We ran hybrid DFT (HSE06) on Cs<sub>2</sub>SnGeBr<sub>3</sub>Cl<sub>3</sub> [Pmmm, #47] and found that its calculated VBM–CBM gap is 0.5 eV. When Na<sub>2</sub>SbPN<sub>4</sub> [I-4, #82] is calculated with DFT (PBEsol), the calculated VBM–CBM gap is 2.3 eV. When SiGe<sub>5</sub>N<sub>8</sub> [Pm, #6] is calculated with DFT-LDA, the calculated VBM–CBM gap is 2.5 eV. When a sheet of PbSnO2 [P4mm] (3 layers) is calculated with DFT-LDA (remark: doubtful: the gap is so narrow that the bands may be crossed or inverted), the calculated VBM–CBM gap is 0.1 eV. When the Cd<sub>2</sub>SeTe(11-20) surface [P3m1, #156] (thickness t = 13.3 Å) is calculated with DFT-LDA, the calculated VBM–CBM gap is 1.2 eV. When CdZnO<sub>2</sub> [R3m, #160] is calculated with HSEsol, the calculated VBM–CBM gap is 1.3 eV. We ran HSE06@PBE on the BaLa<sub>2</sub>ZrO<sub>6</sub>(001) surface [P2<sub>1</sub>/c, #14] (thickness t = 9.0 Å) and found that its calculated VBM–CBM gap is 4.0 eV. When the GaAl<sub>2</sub>(001) surface [I4/mmm, #139] (thickness t = 5.9 Å) is calculated with revPBE, the calculated VBM–CBM gap is 0.0 eV. We ran HSE06@PBE on Bi<sub>2</sub>Sb<sub>2</sub>Se<sub>3</sub>STe<sub>2</sub> [Pm, #6] and found that its calculated VBM–CBM gap is 0.9 eV. When a sheet of beta-GaS [P63/mmc] (2 layers) is calculated with hybrid DFT (HSE06), the calculated VBM–CBM gap is 2.9 eV. In experiments on GaS (beta-GaS, hexagonal layered, P63/mmc), the band gap is 2.44 eV (few layers, 10.3 nm, spectroscopic imaging ellipsometry). We ran PBEsol+D3(BJ) on the CaBe<sub>2</sub>Ge<sub>2</sub>(100) surface [P4/nmm, #129] (thickness t = 12.1 Å) and found that its calculated VBM–CBM gap is 0.0 eV. We ran PBE0 on HfGeTi<sub>2</sub>O<sub>8</sub> [I-4m2, #119] and found that its calculated VBM–CBM gap is 4.0 eV. We ran PBE0@PBE on the monoclinic gallium oxide(100) surface (thickness t = 11.9 Å) and found that its calculated VBM–CBM gap is 4.7 eV. Experiment gives bulk Ga2O3 (β, C2/m) an optical gap of 4.7 eV (single crystal, (100) face, UV transmission). We ran SCAN on Rb<sub>2</sub>TaNbO<sub>6</sub> [I4mm, #107] and found that its calculated VBM–CBM gap is 2.3 eV. When a (001)-cut slab of zirconium silicate (~8 Å thick, outermost O replaced by S) is calculated with DFT (PBEsol), the calculated VBM–CBM gap is 1.2 eV. We ran DFT-LDA on the ScGaN<sub>2</sub>(11-20) surface [R-3m, #166] (thickness t = 7.7 Å) and found that its calculated VBM–CBM gap is 0.8 eV. When HfTi<sub>3</sub>O<sub>8</sub> [I-42m, #121] is calculated with DFT (PBE), the calculated VBM–CBM gap is 2.5 eV. We ran HSE06@PBE on the (111) facet of diamond (carbon) (slab thickness 14.4 Å, H-passivated) and found that its calculated VBM–CBM gap is 3.3 eV. When bulk C (diamond, Fd-3m) is measured, the band gap is 5.48 eV (CVD). We ran HSE06@PBE on the M'-type yttrium tantalate(010) surface (thickness t = 16.3 Å) and found that its calculated VBM–CBM gap is 6.0 eV. In the lab, bulk YTaO4 (P2/c) shows a band gap of 5.1 eV (powder, absorption edge and luminescence excitation). We ran HSE03 on O3-NaCoO2 [R-3m] and found that its calculated VBM–CBM gap is 3.7 eV. We ran HSEsol on LiCuS<sub>2</sub> [Pnnm, #58] and found that its calculated VBM–CBM gap is 0.9 eV. When a freestanding sheet of WSeTe [P-3m1, #164] (thickness of 4 layers) is calculated with HSE06@PBE, the calculated VBM–CBM gap is 1.2 eV. When the (11-20) surface of Cd3SeTe2 [P3m1] (4.6 Å film) is calculated with revPBE+D3, the calculated VBM–CBM gap is 2.2 eV. We ran DFT-LDA on the PbCdTe<sub>2</sub>(11-20) surface [R-3m, #166] (thickness t = 8.8 Å) and found that its calculated VBM–CBM gap is 0.4 eV.